First-principles data

TM predicts that orthorhombic InGaAl3Sb5 (Imm2, orthorhombic) has a heat of formation of -0.03 eV/atom. MACE-MPA-0 (machine-learned potential) predicts that tetragonal LaRuCoAs2 (I-4m2, tetragonal) has a bulk modulus B of 91 GPa. PET-OMat-S (machine-learned potential) gives Cd2Hg2SeSTe2 (Pm) a cell volume per atom of 32.4 Å³/atom. PET-MAD-S 1.6 (machine-learned potential) gives Ni2In-type CaF2 an energy relative to the fluorite phase of 185.1 meV atom⁻¹. HSE predicts that rhombohedral Ti2Pt2GeSi (R3m, rhombohedral) has a computed band-gap energy of 1.68 eV. r2SCAN+D4 gives cubic MgLu3O (Pm-3m, cubic) a density of states within about 0.2 eV of the Fermi energy of 0.475 states/eV per atom. DD-RSH-CAM gives trigonal CsPdO6Br (P312, trigonal) a computed band-gap energy of 4.84 eV. GGA-PBEsol predicts that monoclinic AgAlSeS (Cc, monoclinic) has an ε(0) of 9.0. r²SCAN gives rock salt ZrC (Fm-3m, cubic) (+3% biaxial strain in (110), no Poisson relaxation) a computed band-gap energy of 0.00 eV. LDA predicts that trigonal SrMg2As2 (P-3m1, trigonal) (remark: doubtful: it includes the strain energy of another functional's geometry) has a heat of formation of -0.99 eV/atom. PET-OMat-S (machine-learned potential) predicts that tetragonal Ti2NbIn (P4/mmm, tetragonal) has a lowest zone-centre optic mode frequency (negative when imaginary) of 124.0 cm-1. AM05 predicts that Mg3Au2Ag (P4/mmm) has a heat of formation of -0.46 eV/atom. r2SCAN+rVV10 predicts that trigonal AuNiSb2 (P-3m1, trigonal) has a bulk resistivity × MFP, basal plane of 10.61 10⁻¹⁶ Ω m² and a ρ0 × λ (∥ c) of 15.53 10⁻¹⁶ Ω m². r2SCAN+SOC gives orthorhombic K2Li4AsSb (Pmm2, orthorhombic) a me* of 0.27 m_0. PET-OMAD-S (machine-learned potential) predicts that triclinic Cs2Sb2STe2Se (P1, triclinic) has a cell volume per atom of 40.7 Å³/atom. BEEF-vdW predicts that cubic W3Ir (Pm-3n, cubic) has a bulk modulus B of 309 GPa. PET-OMAD-S (machine-learned potential) predicts that chalcopyrite AgInSe2 has a lowest zone-centre optic mode frequency (negative when imaginary) of 23.46 cm-1. r2SCAN+SOC predicts that rhombohedral MgCrCl6 (R-3, rhombohedral) has a magnetic moment of 0.25 μB per atom. MACE-MPA-0 (machine-learned potential) predicts that CuPSe (Pmn21) has a cell volume per atom of 18.0 Å³/atom. SOGGA gives monoclinic AlPO4 (P21, monoclinic) (biaxial ε∥ = -1.2%, (001) plane) a computed band-gap energy of 5.59 eV. When unstrained AlPO4 (phase not stated) is measured, the optical gap is 8.1 eV. HSE predicts that orthorhombic SrZnInGa2 (Imm2, orthorhombic) has a cell volume per atom of 22.6 Å³/atom. GGA-PBEsol gives cubic YAg (Pm-3m, cubic) a bulk modulus B of 77 GPa. In experiments on it, the bulk modulus is 70.1 GPa (single crystal, from measured single-crystal elastic constants). SCAN+rVV10 gives Sn6AsP5 (Cm) a cell volume per atom of 26.0 Å³/atom. HSE06+D3(BJ) gives monoclinic NbOFBr2 (C2, monoclinic) (remark: doubtful) a me* of 5.42 m_0.